First-principles data

Crystal	Space group	Case	Functional	Remark	Volume [Å³ per atom]	measured
HfSTe	R-3m, No. 166	-	rev-vdW-DF2	-	26.2	-
HfPtSSe3	Pm, No. 6	-	MACE-MPA-0+D3(BJ) (machine-learned potential)	-	21.7	-
Pb2TiO4	I4/mmm, No. 139	-	SevenNet-l3i5 (machine-learned potential)	-	14.5	-
RuCoNi2	Imm2, No. 44	+1.5% uniaxial deformation along [001]	DFT-PBEsol	-	11.3	-
C18H12N6NiS4	P-1, No. 2	at 2 GPa	r2SCAN+D3(BJ)	-	11.1	C18H12N6NiS4 (P-1) at ambient pressure: volume = 12.44 Å³/atom (100 K, diffraction)
C4N5O3	P-1, No. 2	at 4.5 GPa	DFT (LDA)	-	9.5	-
CaZnCdSO6	R3, No. 146	-	hybrid DFT (HSE06)	doubtful: the cells may differ in a second way, such as a distortion that only some of them made, so their differences needn't come from the stated change	10.7	-
In6GaP2Sb5	R3m, No. 160	-	DFT (r2SCAN)	-	31.6	-
titanium dioxide (TiO2)	P6222, No. 180	initialized in the P3221 phase	SevenNet-0+D3(BJ) (machine-learned potential)	-	19.8	TiO2 (P42/mnm): volume = 10.40 Å³/atom (diffraction)
C31H19N3	Cc	at 1.5 GPa	rVV10	-	9.1	C31H19N3 (Cc) at ambient pressure: volume = 10.31 Å³/atom (102 K, diffraction)
PdSn4	Ccce, No. 68	-	DFT (r2SCAN)	-	24.2	volume = 23.55 Å³/atom (diffraction)
Ba4Zn6TlGaSn8	I-42m, No. 121	-	PET-OMat-S (machine-learned potential)	-	27.6	-
Li5Al2	C2/c	-	DFT (r2SCAN)	-	16.9	-
C51H33Cl3O4S4	P1	-	PET-OMat-S+D3(BJ) (machine-learned potential)	-	10.8	volume = 11.00 Å³/atom (150 K, diffraction)
WMo2Pt	Amm2, No. 38	-	BEEF-vdW	-	15.8	-
CuNiO2	I4122, No. 98	-	DFT (r2SCAN)	-	10.2	-
yttrium monocarbide (YC)	P-6m2, No. 187	-	HISS+SOC	-	16.7	-
carbon dioxide-III	Cmce, No. 64	+1.2% uniaxial deformation along [100]	PBEsol+D3	-	13.6	unstrained CO2 (Pa-3): volume = 14.82 Å³/atom (150 K, diffraction)
NbSn2	P6422	-	PET-MAD-S 1.6 (machine-learned potential)	-	20.7	NbSn2 (Fddd): volume = 22.19 Å³/atom (diffraction)
ZrPdSi	Pnma	at 6 GPa	DFT (r2SCAN)	-	15.9	-
CrSbS2	C2/m, No. 12	-	hybrid DFT (HSE06)	-	20.9	-
Hf4Ta4TeSe3	I4mm, No. 107	-	BEEF-vdW	-	21.9	-
NaTi2O4	Imm2, No. 44	-	vdW-DF2	-	12.7	NaTi2O4 (Pnma): volume = 10.51 Å³/atom (diffraction)
SrGaTaSe5	C2/c, No. 15	-	vdW-DF-cx	-	26.4	-